formula; space group; functional; volume per atom [Å3/atom]; experiment
Pd4Te; Fdd2, orthorhombic; DFT (r2SCAN); 16.6; -
Ti11CrAl6N6; P31m, trigonal; DFT (r2SCAN); 12.9; -
Ti2NbAl2; Pnma; DFT (r2SCAN); 16.5; -
Ir3MoO8; Immm, orthorhombic; DFT (r2SCAN); 10.8; -
AsSe; C2/m, monoclinic; r²SCAN+rVV10; 26.7; AsSe (P21/c): volume = 26.68 Å³/atom (diffraction)
TiCr3B8; R3m; DFT (r2SCAN); 8.0; -
ZrCo2Ag; P3, trigonal; DFT (r2SCAN); 14.9; -
Hf2TiN4; I-42d; DFT (r2SCAN); 10.4; -
Fe2W2O9; R-3c, rhombohedral; r²SCAN+U; 10.9; -
YFeC; P42/mmc; DFT (r2SCAN); 16.0; -
Fe2TcO5; P-3c1, trigonal; r²SCAN+U; 10.5; -
Cu2NiWS5; P-42_1m, tetragonal; r²SCAN+rVV10; 20.0; -
Bi2NiS5; P-1; r²SCAN+rVV10; 23.6; -
CuHgO2; I4_1/a, tetragonal; DFT (r2SCAN); 12.9; -
Sc4Se5; C2/m; r²SCAN+rVV10; 22.0; -
LaMg2GaO5; P2_1/c, monoclinic; DFT (r2SCAN); 11.1; -